Simulation summary

Q: What does r²SCAN-L give for tetragonal AuCsC₂ (No. 131)?
A: The V/N is 29.5 A^3/atom.

Q: What does HISS give for MgAu2GeO4 (I-4)?
A: The V/N is 13.8 A^3/atom.

Q: What does r²SCAN-L give for tetragonal BiSc₂O₂ (No. 139)?
A: The V/N is 17.1 A^3/atom.

Q: What does rev-vdW-DF2 give for tetragonal lead(II) oxide?
A: The V/N is 20.5 A^3/atom.
Experimentally, it has a volume of 19.84 Å³/atom (diffraction).

Task: estimate the PET-OMat-S (machine-learned potential) result for orthorhombic SnGeSi₂O₈ (No. 65).
Answer: V/N 9.5 A^3/atom

Q: What does TM give for MgPtP (P-6m2)?
A: The V/N is 16.4 A^3/atom.

Task: estimate the rev-vdW-DF2 result for trigonal HfSeS (No. 156) (superlattice with a 3 + 3 repeat).
Answer: V/N 23.4 A^3/atom

Q: What does PET-OMat-S (machine-learned potential) give for AuGaSe2 (P42/m)?
A: The V/N is 34.7 A^3/atom.